Simulation summary

Bi2RuTe4 (R-3m, no. 166); r2SCAN+rVV10; volume 29.8 Å³/atom
ScMoB4 (Pbam, no. 55); r²SCAN; volume 9.9 Å³/atom
K6MnZrTiO4F8 (C2/m); r2SCAN+rVV10; volume 15.3 Å³/atom
Mg2Mo3O8 (R3m); r²SCAN; volume 11.3 Å³/atom; vs expt.: Mg2Mo3O8 (P63mc): volume 10.93 Å³/atom (293 K, diffraction)
Zr4Tc (I4/m, no. 87); r²SCAN; volume 21.1 Å³/atom
Pt7AsS13 (P2/m, no. 10); r²SCAN; volume 20.3 Å³/atom
Be2Si2C3 (I-4m2, no. 119); r²SCAN; volume 8.8 Å³/atom
CaInO2 (R-3m, no. 166); r²SCAN; volume 14.3 Å³/atom
Sc2MoOs3 (P-3m1, no. 164); r2SCAN+rVV10; volume 15.7 Å³/atom
Co5Pt4 (I4/mmm, no. 139); r²SCAN; volume 13.0 Å³/atom
ordered Sr0.5Ca0.5SnO3 (R-3, no. 148); HSE06; volume 14.0 Å³/atom
Sc3InO6 (R3, no. 146); r²SCAN; volume 11.9 Å³/atom
MgSn2Sb3 (P-3m1, no. 164); r²SCAN; volume 27.9 Å³/atom
BaSn (Cmcm, no. 63); r²SCAN; volume 40.0 Å³/atom; vs expt.: volume 38.53 Å³/atom (diffraction)
NaBiSe2 (Fd-3m); r2SCAN+rVV10; volume 26.3 Å³/atom
BaFe3PtSb12 (R-3, no. 148); r²SCAN; volume 23.2 Å³/atom